First-principles data

When rhombohedral Al4As3Sb (R3m) is calculated with GFN1-xTB (tight binding), the volume per atom is 22.6 Å^3/atom.
We ran PET-OMAD-S (machine-learned potential) on orthorhombic W3MoO12 (Pmm2) (+2.4% strain applied along the [010] axis) and found that its volume per atom is 14.0 Å^3/atom.
When Ti2Mo2C3 (R3m) (+1% biaxial strain in the (0001) plane) is calculated with PET-OMat-S (machine-learned potential), the volume per atom is 11.6 Å^3/atom.
When orthorhombic ZrTiNbN3 (Imm2) is calculated with DFT (PBE), the volume per atom is 11.0 Å^3/atom.
We ran PET-MAD-S 1.6+D3(BJ) (machine-learned potential) on tetradymite-type Sb2SeTe2 (R-3m) (+2.4% uniaxial strain along [0001]) and found that its volume per atom is 31.6 Å^3/atom. In the lab, unstrained Sb2SeTe2 (R-3m) shows a volume of 30.32 Å³/atom (302 K, diffraction).
We ran PBE+D3(BJ) on Pt2SSe2Te (Pm) and found that its volume per atom is 20.4 Å^3/atom.
When rhombohedral NaAgClBr (R3m) ((0001) plane strained biaxially by +3%) is calculated with DFT (r2SCAN), the volume per atom is 24.1 Å^3/atom.
We ran DFT (PBEsol) on W5Mo2N7 (P-6m2) (+2% uniaxial strain along [0001]) and found that its volume per atom is 10.1 Å^3/atom.
We ran PET-OMat-S+D3(BJ) (machine-learned potential) on monoclinic W4Se7Te (Cm) and found that its volume per atom is 20.6 Å^3/atom.
We ran DFT (PBEsol) on trigonal LiCu2 (P-3m1) and found that its volume per atom is 11.8 Å^3/atom.
When tetragonal scheelite BiVO4 (I41/a) (started as C2/c) is calculated with DFT (PBE), the volume per atom is 13.1 Å^3/atom. Measurements on BiVO4 (Pbcn) find a volume of 13.44 Å³/atom (diffraction).
When hexagonal Ge3Si3N8 (P-6) ((11-20) plane strained biaxially by +0.8%) is calculated with DFT (PBE), the volume per atom is 11.8 Å^3/atom.
When Cd5Hg2S7 (R3m) is calculated with Stillinger-Weber (force field), the volume per atom is 24.9 Å^3/atom.
We ran DFT (PBEsol) on orthorhombic Ta5NbC3N3 (Imm2) and found that its volume per atom is 11.6 Å^3/atom.
When TiNbO4 (Cmmm) is calculated with PET-MAD-S 1.6 (machine-learned potential), the volume per atom is 11.1 Å^3/atom.
We ran MACE-MPA-0 (machine-learned potential) on tetragonal disodium peroxide (P42/mmc) and found that its volume per atom is 17.2 Å^3/atom. Experimentally, NaO (P-62m) has a volume of 12.40 Å³/atom (diffraction).
We ran MACE-MPA-0 (machine-learned potential) on TiWCu2S4 (P3m1) (at 1 GPa) and found that its volume per atom is 15.6 Å^3/atom.
We ran rev-vdW-DF2 on rhombohedral In4C2Sn (R3m) and found that its volume per atom is 21.8 Å^3/atom.
We ran WC on chalcopyrite copper indium ditelluride and found that its volume per atom is 30.3 Å^3/atom. Experiment gives it a volume of 29.33 Å³/atom (diffraction).
When orthorhombic Li2TiMoO6 (Pmm2) is calculated with CHGNet 0.3.0 (machine-learned potential) (remark: doubtful: it relaxed to a cell whose proportions differ from the given one's by over 8%), the volume per atom is 12.3 Å^3/atom.
When ZrWAl6 (C2/m) (+2% biaxial strain in the (001) plane) is calculated with SevenNet-l3i5 (machine-learned potential), the volume per atom is 16.4 Å^3/atom.
When cubic SrBaTi2O6 (Fm-3m) is calculated with SevenNet-l3i5 (machine-learned potential), the volume per atom is 12.7 Å^3/atom.
When cubic NaMn4Co3O12 (Im-3) is calculated with PBE+U, the volume per atom is 10.0 Å^3/atom.
We ran GFN1-xTB (tight binding) on tetragonal Ge2Si (I4/mmm) (remark: doubtful: it relaxed to a cell whose proportions differ from the given one's by over 8%) and found that its volume per atom is 21.1 Å^3/atom.
When orthorhombic Ti4CN3 (Cmmm) ((100) plane strained biaxially by -0.5%) is calculated with SevenNet-l3i5 (machine-learned potential), the volume per atom is 9.7 Å^3/atom.
When In2GaAlP4 (R3m) is calculated with DFT (LDA), the volume per atom is 22.3 Å^3/atom.
We ran optB88-vdW on monoclinic AlGa3P3As (Cm) and found that its volume per atom is 22.0 Å^3/atom.
We ran DFT (PBE) on monoclinic AuFeV2O7 (C2) and found that its volume per atom is 13.3 Å^3/atom.
We ran DFT (PBEsol) on hexagonal indium metal (P6/mmm) and found that its volume per atom is 26.3 Å^3/atom. When In (I4/mmm) is measured, the volume is 25.49 Å³/atom (diffraction).
When trigonal SnSi4C5 (P3m1) ((0001) plane strained biaxially by +0.75%) is calculated with DFT (PBEsol), the volume per atom is 11.6 Å^3/atom.
When trigonal CoNiAs2 (P-3m1) (-2.4% strain applied along the [11-20] axis) is calculated with PET-MAD-S 1.6 (machine-learned potential), the volume per atom is 13.6 Å^3/atom.
When trigonal In2PN (P3m1) (pressurized to 1 GPa) is calculated with DFT (PBE), the volume per atom is 20.6 Å^3/atom.